At the G0W0 and the Bethe-Salpeter equation, for the lowest exciton, which may be dark or indirect level, indium fluoride (InF₃) (space group R3̄c) (at the r2SCAN geometry) shows a theoretical optical gap E_opt of 7.50 eV. In experiments on InF3 (R-3c), the band gap is 8.2 eV.
At the HSE06 with spin-orbit coupling level, lead chromium oxide (PbCrO₄) (space group P2₁/c) (at the r2SCAN geometry) shows a theoretical direct band gap of 2.85 eV. In experiments on it, the band gap is 2.3 eV (monazite, monoclinic P21/n, optical absorption).
According to RPBE, Ba2CoWO6 (space group Fm-3m) (remark: of the electrons alone, at long wavelengths) has a refractive index n of 2.57 and a birefringence magnitude of 0.000.
At the hybrid DFT (HSE06) level, silver molybdenum oxide (Ag₆Mo₁₀O₃₃) (space group P1̄) (remark: it relaxed far from the starting structure) shows a theoretical direct band gap of 3.56 eV.
According to r2SCAN+rVV10 with independent particles and HSE06's gap, where absorption reaches 1 per μm, thallium copper niobium selenide (Tl₃CuNb₂Se₁₂) (space group P2₁/c) (based on the r²SCAN-rVV10 crystal structure) has a theoretical optical gap E_opt of 1.73 eV.
At the r2SCAN+U level, vanadium oxide (V₄O₇) (space group P1̄) shows a lattice constant a of 5.553 Å, a b-axis length of 6.854 Å, a lattice parameter c of 6.966 Å, a unit cell angle ∠(b, c) of 63.31 degrees, a β of 71.54 degrees and a unit cell angle ∠(a, b) of 76.48 degrees. Measurements on it find a = 5.504 Å (four-circle X-ray diffraction, on the paper's own axes).
According to HSE06+D3, uranium nitride (UN) (space group Fm3̄m) has a net spin moment of 0.1 μ_B/atom.
At the hybrid DFT (HSE06) level, chalcopyrite As₂CdGe shows a formation energy per atom of -0.1 eV/atom. When As2CdGe (I-42d) is measured, the formation enthalpy is -64.8 kJ/mol.
According to MS2, chalcopyrite AgGaS₂ (space group I4̄2d) has a compression modulus of 67 GPa. In the lab, it shows a bulk modulus of 60 GPa (chalcopyrite).
According to revPBE+D3, Rb2ZrF6 (space group P-3m1) has a cell volume per atom of 19 Å³ per atom. When Rb2ZrF6 (P-3m1) is measured, the volume is 17.60 Å³/atom (diffraction).
At the DFT (PBEsol) level, Ba₃Ho₂P₄S₁₆ (space group Pbcn) shows a cell volume per atom of 24 Å³ per atom. As measured, it has a volume of 24.58 Å³/atom (293 K, diffraction).
At the r2SCANh level, hexagonal InSc₃ shows a net spin moment of 0.5 μ_B/atom. In experiments on it, the net moment is 0.0338 μB/atom (extrapolated to 0 K, by magnetisation measurements).
According to revTPSS, Heusler AlMn₂V (space group Fm3̄m) has a cell volume per atom of 12 Å³ per atom.
According to DFT (r2SCAN), monoclinic ClKO₃ has a formation energy per atom of -0.8 eV/atom. In the lab, it shows a formation enthalpy of -0.8244 eV/atom (298.15 K, National Bureau of Standards evaluation of thermochemical measurements).
At the DFT (r2SCAN) level, antifluorite Na₂Se shows a cohesive energy of 2.83 eV/atom. Experiment gives it a cohesive energy of 2.72 eV per atom (heats of formation).
At the vdW-DF-cx level, layered monoclinic GeS₂ shows a cell volume per atom of 26 Å³ per atom. In experiments on GeS2 (P21/c), the volume is 25.78 Å³/atom (diffraction).
According to PET-MAD, Reuss's bound at 300 K, on a structure that the potential relaxed and DFT didn't, Pt has a compression modulus of 206 GPa. In the lab, Pt (Fm-3m) shows a bulk modulus of 276 GPa (fcc, 298 K, annealed).
According to PET-OMATPES (a learned potential that was trained on r2SCAN), at its own relaxed structure and not DFT's, intermetallic Zr₂Ag (space group I4/mmm) has a cell volume per atom of 21 Å³ per atom. In the lab, it shows a volume of 21.08 Å³/atom (diffraction).
According to PBE+D3, alpha-SnSe (space group Pnma) has a lattice constant a of 11.491 Å, a b-axis length of 4.170 Å and a lattice parameter c of 4.382 Å. When it is measured, a = 11.5, b = 4.1, c = 4.4 Å (orthorhombic, Pnma setting, powder X-ray diffraction, on the paper's own axes).
According to DFT (PBEsol), willemite (O₄SiZn₂) has a cell volume per atom of 12 Å³ per atom. Experiment gives it a volume of 12.46 Å³/atom (diffraction).
According to DFT (PBE), vacancy-ordered double perovskite Br₆Cs₂Te (space group Fm3̄m) has a theoretical direct band gap of 2.34 eV.
According to r2SCAN+rVV10, AuTeI (space group P21/c) has a cohesive energy of 2.72 eV/atom.
At the r2SCAN+D4 level, Ba₂Cl₂Cu₃O₄ (space group I4/mmm) shows a lattice constant a of 5.492 Å and a lattice parameter c of 13.949 Å. Experiment gives Ba2Cl2Cu3O4 (I4/mmm) a = 5.517, c = 13.808 Å (diffraction).
At the HSEsol level, A15 Cr₃Ga shows a cell volume per atom of 15 Å³ per atom. Experiment gives Cr3Ga (Pm-3n) a volume of 12.58 Å³/atom (diffraction).
At the LAK level, C14 Laves phase HfMn₂ shows a spin moment per Hf atom of 0.30 μB and a spin moment per Mn atom of 3.69 μB.
At the DFT (PBEsol) level, orthorhombic CKN (space group Pmmn) shows a theoretical direct band gap of 5.30 eV.
At the DFT (PBEsol) level, thulium cadmium sulfide (Tm₂CdS₄) (space group Fd3̄m) shows a formation energy per atom of -1.7 eV/atom.
At the HSE06+D3 level, CuAs2O4 (space group P42/mbc) shows a cell volume per atom of 14 Å³ per atom. Experimentally, CuAs2O4 (P42/mbc) has a volume of 14.65 Å³/atom (diffraction).
At the revPBE level, sillenite-type Bi₁₂GeO₂₀ shows an elastic tensor component C33 of 86.3 GPa, an elastic tensor component C44 of 14.5 GPa and an elastic tensor component C66 of 14.5 GPa. When Bi12GeO20 (I23) is measured, the C44 is 25.5 GPa (cubic, single crystal).
At the r2SCAN+D4 level, ilmenite-type MgO₃Ti (remark: the highest polar mode's) shows a zone-center transverse-optic mode frequency ωTO of 718 1/cm.
According to MS2, δ′-LiAl3 (space group Pm-3m) has a compression modulus of 71 GPa.
According to vdW-DF3-opt2, barium zinc vanadium oxide (Ba₂ZnV₂O₈) (space group P2₁/c) has a cell volume per atom of 15 Å³ per atom. Experiment gives Ba2ZnV2O8 (P21/c) a volume of 15.12 Å³/atom (diffraction).